At the r2SCAN+DMFT at 600 K with J = 0.3 eV and a fixed double counting level, Li2Mg3VMo6N12 in No. 162 (j: 0.3, double counting: fixed, bands: r2scan, kelvin: 600) shows a magnetic-ion PDOS normalized to the total DOS at the poorer DMFT gap edge (0 when the gap is absent or determined by a wide band) of 0.00 %. At the r²SCAN level, Mg3O2 in No. 164 shows a theoretical band gap of 0.00 eV. According to r²SCAN, Sc2Zr4Be6Si3B3 in No. 189 has a formation enthalpy of -0.62 eV per atom. At the r2SCAN+U level, Cs2BaU2O7 in No. 139 shows a theoretical minimum direct band gap of 2.44 eV. At the r²SCAN level, Al3NbO6 in No. 63 shows a volume of 10.0 Å³/atom. According to r²SCAN, BaI2 (barium iodide) in No. 225 has a theoretical minimum direct band gap of 4.01 eV. According to r²SCAN, HgZnF4 in I41/a has a magnetic moment per atom of 0.00 μ_B/atom. According to r2SCAN+U, LaCu2O3 in No. 65 has a magnetic moment per atom of 0.00 μ_B/atom. At the r²SCAN level, TbCrO3 in Pnma (remark: 4f levels left out) shows a theoretical band gap of 2.53 eV. In the lab, TbCrO3 (Pnma) shows a band gap of 3.27 eV (powder, UV-Vis diffuse reflectance). At the r2SCAN+U+rVV10 level, FeSb3O6 in No. 194 shows a volume of 15.8 Å³/atom. According to r2SCAN+U, Bi2CoMnO6 in No. 15 has an E(lowest collinear) − E(spin spiral) of 0.0 meV per magnetic atom, a proportion of the spin-twist energy penalty cancelled by competing interactions of 45 %, a deviation from collinearity of the nearest mutually rotated spins in the spin spiral of 0.00 deg and a twist rate of the spin spiral of 0 ° per nm. At the r²SCAN level, Y4Co3Ni in No. 9 shows a volume of 20.7 Å³/atom. According to r2SCAN+rVV10, SiSeF8 in No. 2 has a formation enthalpy of -2.64 eV per atom. According to r²SCAN, Co5Al6 in No. 71 has a modulus of rigidity of 112 GPa and a modulus of elasticity in tension of 269 GPa. At the r²SCAN level, Sr3GeO4 in No. 205 shows a crystal density of 5.06 g/cm3 and a cohesive energy of the solid of 5.22 eV per atom. At the r2SCAN+rVV10 level, Ta5VBi2 in No. 140 shows a crystal density of 15.00 g/cm3, a cohesive energy of the solid of 6.17 eV per atom and a total DOS at the Fermi energy of 0.696 per eV per atom.